Calculated properties

Experiment gives MoS2 (P63/mmc) a bulk modulus of 53.4 GPa (powder, energy-dispersive synchrotron XRD in a diamond anvil cell). We ran r2SCAN+rVV10 on 1T-molybdenum(IV) sulfide and found that its bulk modulus is 52 GPa.
We ran DFT-r2SCAN on ReSi2O6 (P-31m) and found that its bulk modulus is 296 GPa.